DFT results

Formula, Symmetry, System, Theory, Remark, Theoretical minimum direct energy gap [eV], experiment
Nb3Se5Cl7, #11, based on the r²SCAN-rVV10 crystal structure, evGW0, -, 2.49, "band gap 1.49 eV (monoclinic, 300 K)"
Tm2ZnS4, #62, -, r2SCAN0, 4f levels left out, 4.31, band gap 3.6 eV (olivine type)
Cu2ZnSnSe4, I-42m, on the r2SCAN structure, mTASK, -, 0.29, "Cu2ZnSnSe4 (tetragonal, I-4): band gap 1.0 eV"
LiSrBO3, P21/c, on the r2SCAN structure, QSGW with the vertex, -, 9.18, -
tremolite (Ca2Mg5Si8O22(OH)2), -, -, B3LYP, -, 7.08, -
Rb2In2(Te4O10)(TeO3)2, #2, based on the r2SCAN crystal structure, HSE06, -, 4.39, -
Pb4(BO3)2(SO4), #14, -, r2SCAN, -, 3.62, band gap 4.03 eV (monoclinic)
K3YF6, #14, -, r2SCAN+D3, -, 7.59, -
NaSmP2S6, #14, based on the r2SCAN crystal structure, DD-RSH-CAM, 4f levels left out, 4.49, -
vacancy-ordered double perovskite Rb2TeBr6, Fm-3m, -, HSE06, -, 2.92, -
HoNiSb, F-43m, on the r2SCAN structure, DD-RSH-CAM, 4f levels left out, 1.35, -
α-Sr3(PO4)2, R-3m, -, PBE0, -, 8.33, -
TbVO4, #141, -, HSE06+D3, 4f levels left out, 4.62, -
Ba4Ga4SnSe12, P-421c, on the r2SCAN+rVV10 structure, B3LYP, -, 2.72, band gap 2.16 eV (tetragonal)
triclinic CuWO4, -, -, r2SCAN0, -, 5.01, -
NaBO2, #167, -, r2SCAN0, -, 7.20, -
CdTe, -, -, LDA, -, 0.61, band gap 1.44 eV
Ag4V2O7, #61, based on the r2SCAN crystal structure, HSE06, -, 2.74, -
SbO2, Pna21, -, PBE, -, 1.91, "band gap 3.26 eV (powder, UV-vis absorption at room temperature)"
weissbergite (TlSbS2), -, based on the r²SCAN-rVV10 crystal structure, HSE06 with spin-orbit coupling, -, 1.82, "smallest direct gap 1.69 eV (300 K, reflectivity)"
NaBaP3O9, #19, based on the r2SCAN crystal structure, HSE06 with spin-orbit coupling, -, 7.45, -
CsCl-type CsI, Pm-3m, on the r2SCAN+rVV10 structure, GLLB-SC, -, 7.17, band gap 6.2 eV
CdGeP2 chalcopyrite, -, based on the r2SCAN crystal structure, HSE06 with spin-orbit coupling, -, 1.67, band gap 1.8 eV
K3Ta2AsSe11, #9, based on the r²SCAN-rVV10 crystal structure, G0W0@r2SCAN, -, 2.38, -